First-principles data

| Crystal | Space group | Case | Functional | Result | lab value |
|---|---|---|---|---|---|
| Li$_3$Ni$_2$O$_6$Sb | C2/m, #12 | C2/m ordered phase, 67% dissimilar pairs | MACE-MPA-0 (machine-learned potential) | average volume per atom 9.7 Å^3/atom | Li3Ni2O6Sb (C2/m): volume = 9.40 Å³/atom (298 K, diffraction) |
| wurtzite CdS | P6$_3$mc, #186 | - | DFT (PBEsol) | theoretical density 4.823 g/cc; mean NN distance 2.527 Å; a-axis lattice constant 4.133 Å; c-axis length 6.725 Å; mean distance between the sulfur site and the 4 closest atoms 2.528 Å | density = 4.82 g/cm³ (greenockite, hexagonal), a = 4.14, c = 6.72 Å (wurtzite, 298 K) |
| Co$_2$RuSi$_6$ | Immm, #71 | 5 GPa | DFT (PBEsol) | average volume per atom 12.9 Å^3/atom | - |
| pyrargyrite (Ag3SbS3) | R3c | at 1 GPa | DFT (PBE) | a-axis lattice constant 10.85 Å; c-axis length 9.394 Å; theoretical density 5.637 g/cc; mean NN distance 2.441 Å; distance from sulfur to the closest atom in its first coordination shell 2.431 Å; d$_{max}$ from S to its first coordination shell 2.501 Å | Ag3SbS3 (pyrargyrite, R3c) at ambient pressure: a = 11.047, c = 8.719 Å, density = 5.85 g/cm³ (pure mineral) |